CsCl-type FeAl, (110) slab, thickness t = 6.1 Å by PBEsol -> total magnetic moment per atom 0.82 μ_B/atom
demicheleite-(Br) (BiSBr) (Pnma), neutral S-on-Br antisite, 24-atom cell by r2SCAN+D4 -> net μ_spin per cell 1 Bohr magnetons, max. atomic spin moment ms 0.493 Bohr magnetons
cubic ruthenium oxide (RuO2) (Pa-3, No. 205), (110) slab, thickness t = 6.8 Å by PBE -> N(E) within ~0.2 eV of EF 0.615 states/eV per atom
NaSbO3 (Fd-3m), neutral Na vacancy, 40-atom cell by PBE -> mean outward relaxation of the nearest neighbours around the defect 0.073 Å, largest displacement magnitude among host-lattice atoms 0.132 Å
cubic Be-Al-Co compound BeAlCo2 (Fm-3m, No. 225) by PW91 (remark: doubtful) -> N(E) within ~0.4 eV of EF 0.519 states/eV per atom
LaAlO3 (Imma) by mBJ -> calculated Eg 4.51 eV [measured: LaAlO3 (R-3c): band gap = 5.6 eV (single crystal, optical measurement)]
alpha-GeS, two-dimensional structure, 2 ML by optB88-vdW -> harmonic mean of the directional hole effective masses 1.425 m_0
Cs2CdPbF6 (Fm-3m), neutral Cs vacancy, 40-atom cell by r2SCAN -> net μ_spin per cell 1 Bohr magnetons, max. atomic spin moment ms 0.051 Bohr magnetons
monoclinic In2Al2N3P (Cm, No. 8), neutral vacancy on the phosphorus sublattice, 32-atom supercell, referenced to the pure elements by PET-MAD-S 1.6 (machine-learned potential) -> E_form 2.40 eV
orthorhombic titanium cobalt nickel germanide (Ti3Co2NiGe3) (Amm2, No. 38) by vdW-DF-cx (remark: doubtful: it includes the strain energy of another functional's geometry) -> ΔEf -0.63 eV per atom
monoclinic WMo3Se4Te4 (Pm, No. 6), neutral vacancy on the tellurium sublattice (site 2 of 4), 24-atom supercell, referenced to the pure elements by PET-OMat-S (machine-learned potential) (remark: doubtful: it includes the strain energy of another functional's geometry) -> E_form 2.50 eV
Ruddlesden–Popper Sr3Ti2O7 (I4/mmm, No. 139), substitutional lanthanum on the strontium site (12-fold site), sublattice concentration 1/12 by PBEsol -> substitution energy E_sub -0.89 eV